Simulation summary

At the DFT (LDA) level, KSc₃VP₄ (P-43m, #215) (-1.2% isotropic strain within the (001) plane) shows a calculated E_gap of 0.00 eV. According to DFT (r2SCAN), Pb2ZrNbO6 (P4/mmm) (-1% biaxial strain in the (001) plane) has an atomic volume of 13.7 Å^3/atom. According to rev-vdW-DF2, NbAsI (P-6m2) (remark: doubtful) has an average DOS within approximately ±0.2 eV of the Fermi level of 0.479 states/eV per atom. At the PBE+D3(BJ) level, SbNbBi₂Br₂ (P-6m2, #187) shows an atomic volume of 25.9 Å^3/atom. According to DFT-PBE, AlBN₂ (P-4m2, #115) (-1% isotropic strain within the (100) plane) has a lattice parameter c of 4.100 angstrom, a calculated density of 3.389 g/cc, a mean nearest-neighbor separation of 1.691 angstrom, a min. N–1NN distance of 1.637 angstrom, a longest N bond length in the first coordination shell of 1.843 angstrom and an ε_zz (z normal to the (100) plane) of 0.398 %. According to DFT (r2SCAN), In₂NP (P-3m1, #164) has an average DOS within approximately ±0.2 eV of the Fermi level of 0.343 states/eV per atom and a ⟨v_F⟩ of 7.397 10⁵ m/s. According to DFT-PBE, SiGe (P-6m2, #187) (-1.5% isotropic strain within the (10-10) plane) has a softest optical mode frequency at q = 0 (negative if unstable) of 63.91 cm^-1. At the r²SCAN+rVV10 level, ThCoPb (P-62m, #189) shows an average DOS within approximately ±0.2 eV of the Fermi level of 0.305 states/eV per atom. According to SevenNet-l3i5 (machine-learned potential), SnSiO₄ (C2, #5) (-1.5% isotropic strain within the (100) plane) has an E(ε) − E(0) of 1.338 meV per atom and a mean in-plane stress σ_∥ (positive = tensile) of -0.743 GPa. According to MACE-MPA-0 (machine-learned potential), InGaSe3 (P63/mmc) has an atomic volume of 25.6 Å^3/atom. At the DFT-PBEsol level, LaTi2AlO6 (Pmn21) shows an average DOS within approximately ±0.4 eV of the Fermi level of 0.381 states/eV per atom, a spin polarisation in the vicinity of the Fermi level of 67.97 % and a largest single-site spin moment (m_max) of 0.771 μ_B. According to MACE-MPA-0 (machine-learned potential), CaGa2Si2O8 (P-3c1) has a modulus of rigidity (Hill average) of 40.51 GPa, a modulus of elasticity (Hill average) of 105.7 GPa, an elastic stiffness constant C11 of 162.2 GPa, an elastic stiffness constant C12 of 73.53 GPa, an elastic stiffness constant C13 of 50.13 GPa and an elastic stiffness constant C33 of 143.4 GPa. According to PBE+D3(BJ), GeSSe (P1, #1) has a hole conductivity effective mass (directional harmonic mean) of 0.522 m0. In the lab, unstrained GaP (zincblende, F-43m) shows a smallest direct gap of 2.78 eV (300 K). At the mBJ level, gallium monophosphide (R-3m, #166) (-2.4% isotropic strain within the (10-10) plane) shows a calculated direct band gap of 1.804 eV. In experiments on CsGaS2 (C2/c), a = 7.432, b = 12.22, c = 5.911 Å (powder, X-ray diffraction, on the paper's own axes). At the DFT-PBE level, CsGaS₂-mC16 (-0.5% uniaxial deformation along [010]) shows an a-axis length of 7.752 angstrom, a length of lattice vector b of 12.33 angstrom, a lattice parameter c of 6.009 angstrom, a calculated density of 3.349 g/cc, a mean nearest-neighbor separation of 2.671 angstrom and a min. S–1NN distance of 2.325 angstrom. At the PET-OMat-S (machine-learned potential) level, SnGeSi₁₄ (P-42m, #111) (-0.8% isotropic strain within the (001) plane) shows an atomic volume of 21.2 Å^3/atom. According to MACE-MPA-0 (machine-learned potential), NaCl-type sodium hydride has a polycrystalline P-wave velocity of 5.699 km/s, a polycrystalline transverse sound velocity of 3.446 km/s and a θ_D from the mean sound velocity of 466.6 K. Experiment gives unstrained BaTiO3 (P4mm) a highest zone-centre phonon of 515 cm⁻¹ (single crystal, Raman). At the DFT-PBEsol level, tetragonal barium metatitanate (P4mm, #99) (+1% isotropic strain within the (100) plane) (remark: without LO-TO splitting) shows a highest optical phonon frequency at Γ of 532 cm^-1. At the DFT-PBE level, Dy₂MnP₂ (Cmcm, #63) shows an atomic volume of 19.8 Å^3/atom. At the PBEsol+D3(BJ) level, CdZnSSe (P3m1, #156) (+1.5% isotropic strain within the (0001) plane) shows an average electron effective mass of 0.10 m0. At the DFT (LDA) level, β1-trinickel silicide shows a Voigt-Reuss-Hill Poisson ratio ν_VRH of 0.295, a polycrystalline P-wave velocity of 7.167 km/s, a polycrystalline transverse sound velocity of 3.866 km/s and a θ_D from the mean sound velocity of 595.0 K. At the DFT (r2SCAN) level, Fe₃Pt₃PdNi₅ (Pm, #6) (+1.5% uniaxial deformation along [100]) shows a net magnetic moment μ of 1.28 μB per atom. At the DFT-PBEsol level, K3NbO8 (I-42m) shows an atomic volume of 14.9 Å^3/atom. At the r²SCAN+D3(BJ) level, TiMo₃S₈ (P-6m2, #187) (-1% isotropic strain within the (0001) plane) (remark: doubtful: the average over energy may be far from the value at the Fermi level itself, and can even change the other way) shows an average DOS within approximately ±0.4 eV of the Fermi level of 0.112 states/eV per atom. According to DFT (r2SCAN), hexagonal perovskite rubidium nickel trichloride (biaxially strained by -2.25% in the (0001) plane, cell otherwise fixed) has a net magnetic moment μ of 0.40 μB per atom. At the PET-OMAD-S (machine-learned potential) level, Ba₃ZrTi₂O₉ (P4mm, #99) (+2.25% isotropic strain within the (001) plane) shows an E(ε) − E(0) of 11.89 meV per atom and a mean in-plane stress σ_∥ (positive = tensile) of 6.400 GPa. At the DFT-PBEsol level, HfVO₄ (P2₁/c, #14) (+0.8% uniaxial deformation along [010]) shows an atomic volume of 11.0 Å^3/atom. According to rVV10, C15 MgZn₂ has a softest optical mode frequency at q = 0 (negative if unstable) of 58.08 cm^-1. At the PBE+D3(BJ) level, ReMoSe₄ (P-3m1, #164) shows an average DOS within approximately ±0.4 eV of the Fermi level of 0.466 states/eV per atom. In the lab, unstrained Sb2Te3 (R-3m) shows a volume of 31.97 Å³/atom (302 K, diffraction). At the CHGNet 0.3.0+D3(BJ) (machine-learned potential) level, diantimony tritelluride (R-3m, #166) (-1% isotropic strain within the (0001) plane) shows an atomic volume of 31.5 Å^3/atom. At the PBE+D3(BJ) level, K₄SrSe₂F₂ (P4/mmm, #123) (+1.2% uniaxial deformation along [001]) shows a calculated E_gap of 1.25 eV. According to HSE06@PBE, HfWO5 (I4mm) (at 3 GPa) has a calculated E_gap of 3.32 eV.